Compound, Symmetry, System, Method, Remark, Result, expt.
(001)-oriented α-NaVO3 surface, C2/c, t_film = 8.4 Å, LDA, -, ionization energy 6.75 eV, -
CaF2-type PtAl2, -, -, MEAM (force field), -, volume 17.6 Å³/atom, volume 17.20 Å³/atom (diffraction)
(100)-oriented orthorhombic HfSiO4 surface, Pmn2_1, t_film = 8.9 Å, PBE, -, electron affinity 2.58 eV, -
orthorhombic SrCu2O3, Pmmn, -, r²SCAN, -, volume 13.2 Å³/atom, -
BaSrHfTiO6, F-43m, "La substituting for Ba, 1 in 4", HSE06, -, calculated widest gap near the Fermi level 3.994 eV; calculated gap between filled and empty levels 0.000 eV; net spin moment of the cell 1 μB; largest spin moment on one atom 0.140 μB, -
(10-10)-oriented trigonal ZrTi2N3 surface, P-3m1, t_film = 10.6 Å, PW91, -, work function 3.51 eV, -
monoclinic ordered Bi2Se1.5Te1.5, Cm, "Si(Bi) defect (site 3 of 4), site fraction 1/12", HSE06, doubtful, net spin moment of the cell 0.500 μB; largest spin moment on one atom 0.097 μB, -
In3AsSb2, P3m1, -, SevenNet-0 (machine-learned potential), -, volume 34.2 Å³/atom, -
trigonal YGaSe3, P3m1, -, HSE06, -, calculated widest gap near the Fermi level 1.163 eV; calculated gap between filled and empty levels 1.163 eV, -
tetragonal YSc2InN4, I-4m2, "V(Sc)^0 defect (site 1 of 2), +2.25% biaxial strain in the (001) plane, 32-atom supercell", PBEsol, -, mean outward shift of the defect site's first shell of neighbours 0.198 Å; largest shift of a host atom 0.201 Å, -
orthorhombic CdAl2, Immm, -, RPBE, doubtful: it relaxed to a cell whose proportions differ from the given one's by over 8%; without LO-TO splitting, highest zone-center phonon frequency 270 cm-1, -
orthorhombic RuB2, Pmmn, "V(Ru)^0 defect, B-rich limit, 24-atom supercell", r²SCAN, -, formation energy 3.34 eV, -